Calculated properties

According to HSEsol, Cu₂SrO₂ [I4₁/amd] (same cell size and shape as BaCu₂O₂) has a computed smallest direct gap of 3.177 eV. As measured, unstrained Cu2SrO2 (I41/amd) has a band gap of 3.3 eV.
According to CHGNet 0.3.0 (machine-learned potential), FeSc₂SrO₆ [R-3] has an elastic constant C44 of 28.74 GPa, a Poisson's ratio (Hill average) of 0.297, a longitudinal speed of sound in a polycrystal of 6.197 km/s, a transverse speed of sound in a polycrystal of 3.332 km/s and an elastic Debye temperature of 465.4 K.
According to r²SCAN, Ti2Ru3IrCo2 [Pmm2] has a volume of 14 Å³ per atom.
According to LDA (VWN), Pt₂CoSc₃ [P4/mmm] (at 8 GPa) (remark: doubtful) has a net magnetic moment of 0.0 μB per atom.
At the GGA-PBEsol level, full-Heusler AlCo₂Mn (under biaxial strain of +0.75% in the (001) plane) shows a density of 7.412 g/cm³, a mean distance to the nearest neighbour of 2.441 Å, a shortest distance from Al to its first shell of neighbours of 2.441 Å, a longest distance from Al to its first shell of neighbours of 2.441 Å and a strain normal to the (001) plane of -0.839 %.
At the GLLB-SC level, Al₃InB₂N₆ [P3m1] (at 10 GPa) shows a hole mass (harmonic mean over directions) of 1.115 m_e.
According to PBEsol+SOC, CoMn [Pm-3m] (+4.5% [001] uniaxial strain) has a computed band gap of 0.0 eV.
According to GGA-PBEsol, Nb4RuCo4Ni [P4/mmm] has a volume of 14 Å³ per atom.